DFT results

r2SCAN meta-GGA predicts that the (0001) facet of SrHf(BO$_3$)$_2$ (space group R$\bar{3}$, #148) has a surface formation energy of 0.89 J/m².
r2SCAN+U gives alpha-MnO$_2$ (face: (1 1 0)) an O₂ evolution overvoltage of 0.86 V, a reaction Gibbs energy ΔG of the OH-to-O step of 2.09 eV and an OH* binding free energy ΔG_OH of 1.71 eV.
r2SCAN meta-GGA predicts that Ba$_4$CaZr$_5$O$_{15}$ (space group P4/mmm, #123) has a ΔH$_f$ of -3.56 eV per atom.
r2SCAN meta-GGA predicts that tetragonal MgMn$_2$O$_4$ has a compression modulus of 144 GPa. Experimentally, MgMn2O4 (tetragonal spinel, I41/amd) has a bulk modulus of 156 GPa (high-pressure synchrotron powder XRD).
r2SCAN meta-GGA predicts that Pt8Ga (space group I4/mmm) has a ΔH$_f$ of -0.20 eV per atom.
HSE06+D3 gives VMo$_7$F$_{48}$ (space group Immm, #71) a calculated bandgap energy of 1.21 eV.
r2SCAN+rVV10 predicts that β-WSi$_2$ (nonmagnetic calculation) has a calculated direct gap E$_g$^dir of 0.83 eV.
HSE06 hybrid DFT gives Na$_2$Sn(OH)$_6$ (space group R$\bar{3}$, #148) a calculated bandgap energy of 5.45 eV.
HSE06 hybrid DFT predicts that Ca$_2$GaSbO$_6$ (space group P2$_1$/c, #14) has a calculated direct gap E$_g$^dir of 4.40 eV and a calculated band gap in the presence of spin-orbit coupling of 4.28 eV.
optB86b-vdW gives rhombohedral NdOF (space group R$\bar{3}$m, #166) (remark: 4f moments left out) a magnetic moment of 0.00 μ_B/atom.
DD-RSH-CAM with spin-orbit coupling gives La2(CN2)3 (space group C2/c) a calculated bandgap energy of 4.75 eV.
G₀W₀@r2SCAN predicts that Bi$_4$Se$_3$S$_3$ (space group Pmc2$_1$, #26) has a calculated G₀W₀ quasiparticle band gap of 1.74 eV.
r2SCAN meta-GGA predicts that the (10$\bar{1}$0) facet of ScNi$_5$ (space group P6/mmm, #191) (remark: on the ScNi side of (10−10), next to Ni and Sc) has a r2SCAN activation energy for dissociation of adsorbed H$_2$O of 0.26 eV, a r2SCAN energy of H$_2$O fragments coadsorbed on neighboring sites of -2.67 eV and a r2SCAN transition-state energy for H$_2$O dissociation of -0.633 eV.
DFT (PBEsol) predicts that the (114) facet of Ta$_2$VB$_4$ (space group Immm, #71) has a surface formation energy of 3.35 J/m².
r2SCAN meta-GGA gives Sc$_2$OsSn (space group P4/mmm, #123) a compression modulus of 96 GPa.
r2SCAN meta-GGA gives PuAg$_2$ (space group P6/mmm, #191) a magnetic moment of 0.00 μ_B/atom.
HSE06 with spin-orbit coupling where it matters, over all directions gives CaB$_2$C$_2$ (space group I4/mcm, #140) a conduction-band effective mass of 0.57 m_0.
r2SCAN+rVV10 gives Bi$_7$PtSb$_{24}$S$_{48}$ (space group P1, #1) a volume per atom of 24.9 Å^3/atom.
HSE06 hybrid DFT predicts that Sc2Ti2O7 (space group I-4) has a calculated direct gap E$_g$^dir of 4.43 eV.
r2SCAN+rVV10 gives Cu$_3$SbTe$_4$ (space group I$\bar{4}$2m, #121) a magnetic moment of 0.00 μ_B/atom.
r2SCAN meta-GGA predicts that SrZn2P2 (space group P-3m1) has a ΔH$_f$ of -0.84 eV per atom.
RPA, on RPBE's structures predicts that the (100) surface of rock-salt NbC (space group Fm-3m) (sites: 2) has a ΔE$_{ads}$ of CO at the RPA level of -0.55 eV.
r2SCAN (on a learned potential's structures, which DFT didn't relax again where its forces were small, with any size correction from that potential's own relaxations) predicts that V$_3$MoO$_6$ (space group R3, #146) has a lowest energy barrier for long-range migration of interstitial Cu of 2.404 eV.
r2SCAN meta-GGA predicts that Ca$_3$Ti$_2$O$_7$ (space group Cmc2$_1$, #36) has a self-trapped electron level depth of 0.52 eV, an electron self-trapping energy of 0.05 eV and an energy level below the CBM of an electron self-trapped on Ti of 0.52 eV.